Calculated properties

With DFT-PBEsol, we obtain for the (100) surface plane of LiAgF2 (space group #31) (7.8 Å film) (remark: doubtful: it includes the strain energy of another functional's geometry) a surface energy σ of 0.45 J m⁻².
With WC, we obtain for chromium monosilicide (space group #198) a density of states within about 0.2 eV of the Fermi energy of 1.027 states/eV per atom.
In the lab, ZrO2 (P42/nmc) shows a volume of 11.13 Å³/atom (diffraction). With DFT-r2SCAN, we obtain for t-zirconia an average volume per atom of 11.3 Å³/atom.
Calculations on the (11-20) surface plane of δ-tungsten mononitride (space group #187) (8.5 Å film) with DFT-PBE (remark: doubtful: it includes the strain energy of another functional's geometry) yield a surface energy σ of 1.66 J m⁻².
With DFT-PBE, we obtain for the (111) surface of VIr3 (space group Pm-3m) (11.0 Å film) a work function Φ of 5.13 eV.
Measurements on Ag (Fm-3m) find a mean surface energy of 1.1 J/m² (at the melting point). Calculations on the (0001) surface plane of hcp silver (space group #194) (11.8 Å film) with DFT-PBEsol yield a surface energy σ of 1.01 J m⁻².
Calculations on Zr2AuSe4 (space group #227) with DFT-PBEsol yield a formation energy per atom of -1.01 eV/atom.
With MACE-MPA-0 (machine-learned potential), we obtain for BaZrAl4SiGe3 (space group #6) a S-wave velocity of the polycrystalline material of 2.524 km/s and an elastic-constant Debye temperature TD of 301.4 K.
Calculations on the (110) surface plane of c-boron nitride (7.7 Å film) with DFT-PBE yield a valence band maximum below the vacuum level of 6.57 eV.
With DFT-r2SCAN, we obtain for TiTaRe2 (space group #225) a lattice parameter along the a axis of 6.302 Å.
Calculations on ZrV3 (space group #225) with DFT-PBE yield a formation energy per atom of 0.19 eV/atom.
With DFT-PBE, we obtain for the point defect I_Te in WSeTe (space group #186) (1 in 8) a theoretical maximum bandgap in the neighbourhood of the Fermi energy of 0.540 eV and a theoretical energy gap between occupied and unoccupied states of 0.000 eV.
Calculations on HfTiAg (space group #107) with DFT-PBEsol yield a lowest ω_opt(Γ) (< 0 if imaginary) of 111.2 cm-1.
Calculations on the (11-20) surface of In2PSb (space group R3m) (4.4 Å film) with RPBE (remark: doubtful: it includes the strain energy of another functional's geometry) yield a surface energy σ of 0.22 J m⁻².
With DFT-PBEsol, we obtain for the point defect Zn_In (site 1 of 4) in Au2In2SnSb (space group #25) (1 in 8) a density of states within about 0.4 eV of the Fermi energy of 0.380 states/eV per atom.
With DFT-PBEsol, we obtain for the point defect Pb_Sb in a sheet of ScSbSeTe2 (1 in 7) (remark: doubtful) a work function Φ of 5.05 eV.